Calculated properties

When MgCd$_{2}$Te$_{3}$ in P6$_{3}$mc is calculated with r2SCAN, the VRH shear modulus G is 13.55 GPa, the isotropic Young's modulus in the Voigt–Reuss–Hill (VRH) scheme is 36.48 GPa, the elastic modulus C$_{11}$ is 58.81 GPa, the elastic modulus C$_{12}$ is 32.93 GPa and the elastic modulus C$_{13}$ is 26.22 GPa.
We ran MACE-MPA-0 (machine-learned potential) on PdCo$_{3}$ in P$\bar{6}$m2 and found that its VRH shear modulus G is 86.74 GPa, its isotropic Young's modulus in the Voigt–Reuss–Hill (VRH) scheme is 225.9 GPa, its elastic modulus C$_{11}$ is 322.9 GPa, its elastic modulus C$_{12}$ is 147.2 GPa, its elastic modulus C$_{13}$ is 104.4 GPa and its elastic modulus C$_{33}$ is 354.9 GPa.
When In$_{2}$AsSb in P$\bar{4}$m2 is calculated with PBEsol, the VRH shear modulus G is 22.41 GPa, the isotropic Young's modulus in the Voigt–Reuss–Hill (VRH) scheme is 58.42 GPa, the elastic modulus C$_{11}$ is 83.02 GPa, the elastic modulus C$_{12}$ is 26.38 GPa, the elastic modulus C$_{13}$ is 39.45 GPa and the elastic modulus C$_{33}$ is 69.41 GPa.
When GaAlN$_{2}$ in P3m1 is calculated with PBEsol, the VRH shear modulus G is 112.5 GPa, the isotropic Young's modulus in the Voigt–Reuss–Hill (VRH) scheme is 283.0 GPa, the elastic modulus C$_{11}$ is 361.2 GPa, the elastic modulus C$_{12}$ is 132.5 GPa and the elastic modulus C$_{13}$ is 98.94 GPa.
When SnSi7C8 in P3m1 is calculated with PET-OMAD-S (machine-learned potential), the VRH shear modulus G is 148.3 GPa, the isotropic Young's modulus in the Voigt–Reuss–Hill (VRH) scheme is 356.7 GPa, the elastic modulus C$_{11}$ is 427.5 GPa, the elastic modulus C$_{12}$ is 106.8 GPa, the elastic modulus C$_{13}$ is 58.91 GPa and the elastic modulus C$_{33}$ is 493.6 GPa.
We ran rigid-ion Morse (force field) on Sn$_{2}$GeSiO$_{8}$ in Cmmm and found that its VRH shear modulus G is 130.4 GPa, its isotropic Young's modulus in the Voigt–Reuss–Hill (VRH) scheme is 334.0 GPa, its polycrystalline Poisson's ratio ν (Hill average) is 0.281, its longitudinal wave speed c$_{L}$ in a polycrystal is 8.284 km/s, its polycrystalline transverse sound velocity is 4.576 km/s and its θ$_{D}$ from elastic constants is 696.4 K.
When GaAlSb$_{2}$ in P$\bar{4}$m2 (in the unit cell of GaAlBi$_{2}$) is calculated with PET-MAD-S 1.6 (machine-learned potential), the VRH shear modulus G is 25.69 GPa, the isotropic Young's modulus in the Voigt–Reuss–Hill (VRH) scheme is 61.14 GPa, the elastic modulus C$_{11}$ is 71.40 GPa, the elastic modulus C$_{12}$ is 6.95 GPa, the elastic modulus C$_{13}$ is 20.42 GPa and the elastic modulus C$_{33}$ is 57.42 GPa.
When LaGd3O6 in Pm is calculated with PBE, the VRH shear modulus G is 37.00 GPa, the isotropic Young's modulus in the Voigt–Reuss–Hill (VRH) scheme is 100.9 GPa and the largest on-site spin moment is 6.780 Bohr magnetons.
We ran PET-OMAD-S+D3(BJ) (machine-learned potential) on In$_{4}$Se$_{3}$S in P3m1 and found that its VRH shear modulus G is 17.29 GPa, its isotropic Young's modulus in the Voigt–Reuss–Hill (VRH) scheme is 44.70 GPa, its elastic modulus C$_{11}$ is 67.60 GPa, its elastic modulus C$_{12}$ is 27.11 GPa, its elastic modulus C$_{13}$ is 18.34 GPa and its elastic modulus C$_{33}$ is 61.55 GPa.
When In$_{2}$GaAs$_{3}$ in I$\bar{4}$m2 is calculated with PET-OMat-S+D3(BJ) (machine-learned potential), the VRH shear modulus G is 27.46 GPa, the isotropic Young's modulus in the Voigt–Reuss–Hill (VRH) scheme is 70.96 GPa, the elastic modulus C$_{11}$ is 99.50 GPa, the elastic modulus C$_{12}$ is 26.28 GPa, the elastic modulus C$_{13}$ is 44.66 GPa and the elastic modulus C$_{33}$ is 80.97 GPa.
When IrRhCo$_{2}$ in R$\bar{3}$m is calculated with SevenNet-0 (machine-learned potential), the VRH shear modulus G is 64.23 GPa, the isotropic Young's modulus in the Voigt–Reuss–Hill (VRH) scheme is 177.4 GPa, the elastic modulus C$_{11}$ is 384.7 GPa, the elastic modulus C$_{12}$ is 216.7 GPa, the elastic modulus C$_{13}$ is 167.7 GPa and the elastic modulus C$_{33}$ is 369.8 GPa.
When MgCu$_{2}$SnTe$_{4}$ in I$\bar{4}$ is calculated with PET-OMat-S (machine-learned potential), the VRH shear modulus G is 16.68 GPa, the isotropic Young's modulus in the Voigt–Reuss–Hill (VRH) scheme is 44.18 GPa, the elastic modulus C$_{11}$ is 55.94 GPa, the elastic modulus C$_{12}$ is 34.99 GPa, the elastic modulus C$_{13}$ is 35.00 GPa and the elastic modulus C$_{33}$ is 55.08 GPa.
When FeInO$_{3}$ in R32 is calculated with MACE-MPA-0 (machine-learned potential) (remark: not the ground state), the VRH shear modulus G is 66.50 GPa, the isotropic Young's modulus in the Voigt–Reuss–Hill (VRH) scheme is 176.2 GPa, the elastic modulus C$_{11}$ is 270.9 GPa, the elastic modulus C$_{12}$ is 144.5 GPa, the elastic modulus C$_{13}$ is 108.1 GPa and the elastic modulus C$_{33}$ is 251.5 GPa.
When AgCd$_{2}$InS$_{4}$ in Pmn2$_{1}$ is calculated with PET-MAD-S 1.6 (machine-learned potential), the VRH shear modulus G is 13.56 GPa, the isotropic Young's modulus in the Voigt–Reuss–Hill (VRH) scheme is 37.72 GPa, the polycrystalline Poisson's ratio ν (Hill average) is 0.391, the longitudinal wave speed c$_{L}$ in a polycrystal is 3.978 km/s, the polycrystalline transverse sound velocity is 1.685 km/s and the θ$_{D}$ from elastic constants is 193.9 K.
We ran PET-OMat-S (machine-learned potential) on TaMnSi in P$\bar{6}$2m and found that its VRH shear modulus G is 118.5 GPa, its isotropic Young's modulus in the Voigt–Reuss–Hill (VRH) scheme is 293.0 GPa, its elastic modulus C$_{11}$ is 341.3 GPa, its elastic modulus C$_{12}$ is 87.74 GPa, its elastic modulus C$_{13}$ is 140.9 GPa and its elastic modulus C$_{33}$ is 251.3 GPa.
When KSrZrNbO$_{6}$ in P4/nmm is calculated with MACE-MPA-0 (machine-learned potential), the VRH shear modulus G is 78.81 GPa, the isotropic Young's modulus in the Voigt–Reuss–Hill (VRH) scheme is 201.8 GPa, the highest phonon frequency at q = 0 for the cell used in the calculation is 834.1 cm-1, the relative energy vs. F$\bar{4}$3m ordering is 22.89 meV per atom, the polycrystalline Poisson's ratio ν (Hill average) is 0.281 and the longitudinal wave speed c$_{L}$ in a polycrystal is 7.353 km/s.
We ran PBE on In$_{2}$SbP in P$\bar{4}$m2 (remark: doubtful) and found that its VRH shear modulus G is 20.71 GPa, its isotropic Young's modulus in the Voigt–Reuss–Hill (VRH) scheme is 54.01 GPa, its elastic modulus C$_{11}$ is 72.24 GPa, its elastic modulus C$_{12}$ is 30.44 GPa, its elastic modulus C$_{13}$ is 34.77 GPa and its elastic modulus C$_{33}$ is 68.16 GPa.
When Y3AlN4 in R-3m is calculated with SevenNet-0 (machine-learned potential), the VRH shear modulus G is 74.14 GPa, the isotropic Young's modulus in the Voigt–Reuss–Hill (VRH) scheme is 194.6 GPa, the elastic modulus C$_{11}$ is 261.6 GPa, the elastic modulus C$_{12}$ is 137.7 GPa, the elastic modulus C$_{13}$ is 114.3 GPa and the elastic modulus C$_{33}$ is 298.6 GPa.
When AgCuSn in P3m1 is calculated with MACE-MPA-0 (machine-learned potential), the VRH shear modulus G is 11.54 GPa, the isotropic Young's modulus in the Voigt–Reuss–Hill (VRH) scheme is 32.68 GPa, the elastic modulus C$_{11}$ is 73.57 GPa, the elastic modulus C$_{12}$ is 58.57 GPa, the elastic modulus C$_{13}$ is 54.03 GPa and the elastic modulus C$_{33}$ is 103.8 GPa.
We ran PET-OMat-S (machine-learned potential) on Ta$_{3}$MoC$_{4}$ in Pm$\bar{3}$m and found that its VRH shear modulus G is 180.9 GPa, its isotropic Young's modulus in the Voigt–Reuss–Hill (VRH) scheme is 457.9 GPa, its elastic modulus C$_{11}$ is 656.4 GPa, its elastic modulus C$_{12}$ is 159.4 GPa, its elastic modulus C$_{44}$ is 146.0 GPa and its polycrystalline Poisson's ratio ν (Hill average) is 0.265.
When α-PbO2-type SnO2 in Pbcn is calculated with PBEsol, the VRH shear modulus G is 80.89 GPa, the isotropic Young's modulus in the Voigt–Reuss–Hill (VRH) scheme is 211.4 GPa, the total energy with respect to the rutile-type structure is 14.18 meV per atom, the polycrystalline Poisson's ratio ν (Hill average) is 0.307, the longitudinal wave speed c$_{L}$ in a polycrystal is 6.455 km/s and the polycrystalline transverse sound velocity is 3.407 km/s. As measured, SnO2 (P42/mnm) has a shear modulus of 101.8 GPa (single crystal, average of measured elastic constants), a Young's modulus of 236 GPa (298 K), a Poisson's ratio of 0.29 (single crystal, Voigt-Reuss-Hill average of ultrasonic elastic constants), a longitudinal speed of sound of 7.05 km/s and a transverse speed of sound of 3.81 km/s.
We ran PBE+D3(BJ) on rhombohedral antimony triselenide in R$\bar{3}$m and found that its VRH shear modulus G is 26.59 GPa, its isotropic Young's modulus in the Voigt–Reuss–Hill (VRH) scheme is 65.73 GPa, its elastic modulus C$_{11}$ is 94.13 GPa, its elastic modulus C$_{12}$ is 25.17 GPa, its elastic modulus C$_{13}$ is 25.74 GPa and its elastic modulus C$_{33}$ is 49.07 GPa.
We ran PET-MAD-S 1.6 (machine-learned potential) on LiAg$_{2}$Ga in Fm$\bar{3}$m (in the unit cell of LiAg$_{2}$Al) and found that its VRH shear modulus G is 28.91 GPa, its isotropic Young's modulus in the Voigt–Reuss–Hill (VRH) scheme is 77.01 GPa, its elastic modulus C$_{11}$ is 89.96 GPa, its elastic modulus C$_{12}$ is 69.39 GPa, its elastic modulus C$_{44}$ is 55.93 GPa and its polycrystalline Poisson's ratio ν (Hill average) is 0.332.
We ran PET-MAD-S 1.6 (machine-learned potential) on Ca3AsF3 in Pm-3m and found that its VRH shear modulus G is 33.30 GPa, its isotropic Young's modulus in the Voigt–Reuss–Hill (VRH) scheme is 80.13 GPa, its elastic modulus C$_{11}$ is 103.0 GPa, its elastic modulus C$_{12}$ is 16.01 GPa, its elastic modulus C$_{44}$ is 27.83 GPa and its polycrystalline Poisson's ratio ν (Hill average) is 0.203.
When AgCuCr$_{2}$O$_{4}$ in C2/m is calculated with SevenNet-l3i5+D3(BJ) (machine-learned potential), the VRH shear modulus G is 35.91 GPa, the isotropic Young's modulus in the Voigt–Reuss–Hill (VRH) scheme is 99.17 GPa, the polycrystalline Poisson's ratio ν (Hill average) is 0.381, the longitudinal wave speed c$_{L}$ in a polycrystal is 5.573 km/s, the polycrystalline transverse sound velocity is 2.444 km/s and the θ$_{D}$ from elastic constants is 361.7 K.
We ran PET-OMat-S (machine-learned potential) on HfSiC$_{2}$ in R3m (remark: doubtful: the cell is unstable against strain in DFT) and found that its VRH shear modulus G is 53.02 GPa, its isotropic Young's modulus in the Voigt–Reuss–Hill (VRH) scheme is 143.2 GPa, its elastic modulus C$_{11}$ is 272.6 GPa, its elastic modulus C$_{12}$ is 85.84 GPa, its elastic modulus C$_{13}$ is 95.74 GPa and its elastic modulus C$_{33}$ is 343.8 GPa.
We ran SevenNet-0 (machine-learned potential) on Ir$_{2}$PtNiGe$_{4}$ in Pm and found that its VRH shear modulus G is 29.88 GPa, its isotropic Young's modulus in the Voigt–Reuss–Hill (VRH) scheme is 83.51 GPa, its polycrystalline Poisson's ratio ν (Hill average) is 0.398, its longitudinal wave speed c$_{L}$ in a polycrystal is 3.781 km/s, its polycrystalline transverse sound velocity is 1.559 km/s and its θ$_{D}$ from elastic constants is 209.8 K.
When Y$_{3}$ScRh$_{4}$ in Im$\bar{3}$m is calculated with PET-OMat-S (machine-learned potential), the VRH shear modulus G is 47.18 GPa, the isotropic Young's modulus in the Voigt–Reuss–Hill (VRH) scheme is 124.1 GPa, the elastic modulus C$_{11}$ is 194.7 GPa, the elastic modulus C$_{12}$ is 70.57 GPa and the elastic modulus C$_{44}$ is 39.24 GPa.
We ran MACE-MPA-0+D3(BJ) (machine-learned potential) on cubic PZO in Pm$\bar{3}$m and found that its VRH shear modulus G is 76.39 GPa, its isotropic Young's modulus in the Voigt–Reuss–Hill (VRH) scheme is 198.8 GPa, its elastic modulus C$_{11}$ is 312.9 GPa, its elastic modulus C$_{12}$ is 93.36 GPa, its elastic modulus C$_{44}$ is 59.73 GPa and its polycrystalline Poisson's ratio ν (Hill average) is 0.301. In the lab, it shows a C11 of 180.3 GPa (cubic perovskite, single crystal, paraelectric phase, softened close to the antiferroelectric transition temperature, Brillouin light scattering) and a C44 of 71.3 GPa (cubic perovskite, single crystal, paraelectric phase, about 151 K above the antiferroelectric transition, Brillouin light scattering).
When zinc telluride (ZnTe) in P6$_{4}$22 is calculated with optB88-vdW, the VRH shear modulus G is 24.84 GPa, the isotropic Young's modulus in the Voigt–Reuss–Hill (VRH) scheme is 63.39 GPa, the polycrystalline Poisson's ratio ν (Hill average) is 0.276, the longitudinal wave speed c$_{L}$ in a polycrystal is 3.696 km/s, the polycrystalline transverse sound velocity is 2.056 km/s and the θ$_{D}$ from elastic constants is 226.5 K. Experiment gives ZnTe (F-43m) a shear modulus of 23 GPa (polycrystal, 298 K), a Young's modulus of 61.1 GPa, a Poisson's ratio of 0.31, a longitudinal speed of sound of 3.8 km/s (298 K) and a Debye temperature of 225 K (from low-temperature elastic constants, on a single crystal).
When Zn2Hg3SeTe4 in Imm2 is calculated with PET-MAD-S 1.6 (machine-learned potential), the VRH shear modulus G is 16.97 GPa, the isotropic Young's modulus in the Voigt–Reuss–Hill (VRH) scheme is 45.05 GPa, the polycrystalline Poisson's ratio ν (Hill average) is 0.327, the longitudinal wave speed c$_{L}$ in a polycrystal is 3.076 km/s, the polycrystalline transverse sound velocity is 1.559 km/s and the θ$_{D}$ from elastic constants is 164.8 K.
When InAl$_{4}$GaN$_{6}$ in P3m1 is calculated with PET-OMat-S (machine-learned potential), the VRH shear modulus G is 105.1 GPa, the isotropic Young's modulus in the Voigt–Reuss–Hill (VRH) scheme is 261.8 GPa, the elastic modulus C$_{11}$ is 319.1 GPa, the elastic modulus C$_{12}$ is 110.2 GPa, the elastic modulus C$_{13}$ is 82.39 GPa and the elastic modulus C$_{33}$ is 354.5 GPa.